According to ADP (force field), alpha-Zr in P63/mmc (-3.6% biaxial strain in the (0001) plane) (remark: without LO-TO splitting) has an ω$_{max}$(Γ) of 175 1/cm.

According to optB88-vdW, ScYAlN3 in P3m1 has a B$_0$ of 191 GPa.

At the WC level, KYHf$_2$O$_6$ in P4/mmm, tetragonal (remark: doubtful: it includes the strain energy of another functional's geometry) shows a formation energy per atom of -3.34 eV atom⁻¹.

At the AM05 level, α-Li$_3$N ((0001) in-plane biaxial strain of +1%) shows a hole effective mass (harmonic mean over directions) of 1.384 m₀, a ΔE vs. the undeformed cell of 1.057 meV atom⁻¹ and a mean in-plane stress σ$_∥$ (positive = tensile) of 1.438 GPa.

At the LDA level, Pb2Si3C3Sn2 in R3m shows a volume per atom of 17.9 A^3/atom.

According to EAM (force field), TiMoCo in Ima2 (-1.2% biaxial strain in the (100) plane) has a ΔE vs. the undeformed cell of 4.006 meV atom⁻¹ and a mean in-plane stress σ$_∥$ (positive = tensile) of -3.630 GPa.

At the RPBE level, zinc-blende ZrC in F-43m, cubic shows a volume per atom of 16.8 A^3/atom. Experiment gives ZrC (Fm-3m) a volume of 12.98 Å³/atom (298 K, diffraction).

At the GGA-PBEsol level, AgInSn$_2$ in P-6m2, hexagonal shows a formation energy per atom of 0.05 eV atom⁻¹.

At the MACE-MPA-0 (machine-learned potential) level, ZrNbO4 in P-4m2 shows a volume per atom of 11.3 A^3/atom.

According to r²SCAN, epsilon-ZrH$_2$ has a C$_{13}$ of 109.7 GPa, a C$_{33}$ of 166.2 GPa, a C$_{44}$ of 32.23 GPa, a Voigt-Reuss-Hill Poisson ratio ν$_{VRH}$ of 0.408, a longitudinal acoustic velocity (polycrystalline average) of 5.575 km s⁻¹ and a speed of sound (shear waves, polycrystal) of 2.198 km s⁻¹.

At the GGA-PBEsol level, Fe$_2$O$_3$ in R-3c, rhombohedral shows a spin polarization near the Fermi level of -98.51 % and a largest on-site spin moment of 0.939 Bohr magnetons. In experiments on Fe2O3 (α, R-3c), the ordered moment is 4.9 μB (for Fe).

According to LDA, TiSiO$_4$ in P2, monoclinic ((010) in-plane biaxial strain of +3%) (remark: doubtful) has a hole effective mass (harmonic mean over directions) of 2.054 m₀.